Benchmark for KFe(SO4)2 (C2/m)

Highest zone-center phonon (calculated without LO-TO splitting)
- calculated, r²SCAN+U: 1280 cm⁻¹
- measured: 1249 cm⁻¹ (powder, FTIR absorption in a KBr pellet)

Volume
- calculated, DFT (r2SCAN): 13.8 Å³/atom
- calculated, PBE+U: 14.58 Å³/atom
- calculated, r²SCAN+U: 13.81 Å³/atom
- measured: 13.74 Å³/atom (diffraction)

Density
- calculated, r²SCAN+U: 2.88 g/cm³
- calculated, DFT (r2SCAN): 2.88 g/cm³
- measured: 2.92 g/cm³ (yavapaiite, calculated from X-ray cell)
- measured: 2.88 g/cm³ (yavapaiite)
- measured: 2.891 g/cm³ (yavapaiite, calculated from the cell, X-ray cell)